LDA (VWN) gives Al1 Co4 Ni3 (P4/mmm) (lattice parameters set to Ti3Co4Al values) a magnetization M of 0.96 μB/atom.

r2SCAN gives GaAl3P2Sb2 (Amm2) a mean atomic volume of 24.6 Å³/atom.

HSE06@PBE predicts that a 2D sheet of Pb1 Se2 Sn1 (remark: doubtful) has an electron affinity χ of 3.92 eV.

rVV10 predicts that C18H16N2O4 (P-1) (remark: doubtful) has a CBM effective mass of 2.89 m_e.

PBEsol predicts that Mg3 Se1 Sn1 Te3 (R3m) has a mean atomic volume of 25.9 Å³/atom.

In experiments on unstrained As1 In1 (F-43m), the highest zone-centre phonon is 214.8 cm⁻¹. PBEsol gives As1 In1 (P63mc) (lattice parameters set to InSb values) (remark: without LO-TO splitting) a highest Γ-point phonon frequency of 159 cm-1.

HSE06 predicts that As1 Ba1 Mo1 O6 (P-31c) has a theoretical electronic band gap of 1.66 eV.

PBEsol gives C1 Ga1 Hf1 Mn1 (P-6m2) (FM ordering) a unit cell dimension a of 3.090 Å, a lattice constant c of 12.77 Å, a volumetric mass density of 9.918 g/cm³ and an average nearest-neighbor distance ⟨dNN⟩ of 2.232 Å.

r2SCAN gives TiNbV2N4 (P4/mmm) (remark: doubtful: a missing or small moment may come from starting with too little spin, or none) a D(E) averaged from about 0.2 eV below to about 0.2 eV above EF of 0.709 states/eV per atom.

MACE-MPA-0 (machine-learned potential) gives Zr4VCrN6 (C2/m) a heat of formation of -1.32 eV atom⁻¹.

mBEEF gives N2 O1 Ta1 Y1 (Fmmm) (remark: doubtful) a CBM effective mass of 0.42 m_e.

LDA gives Au2 Cu1 Ta1 (P4/mmm) a theoretical electronic band gap of 0.00 eV.

r2SCAN+D3(BJ) gives AgCuBi2O2S2 (P-4m2) a hole effective mass (harmonic mean over directions) of 0.604 m_e and a median optical excitation energy of 4.642 eV.

HSE06 gives ordered Sn0.125Ge0.25Si0.625 (Pmm2) (remark: doubtful: it includes the strain energy of another functional's geometry) a heat of formation of 0.08 eV atom⁻¹.

r2SCAN predicts that NbMo3 (Immm) has a heat of formation of -0.09 eV atom⁻¹.

evGW0@PBEsol predicts that As1 S2 (C2/m) (uniaxial [010] strain of +2%) has a theoretical minimum vertical band gap of 2.076 eV.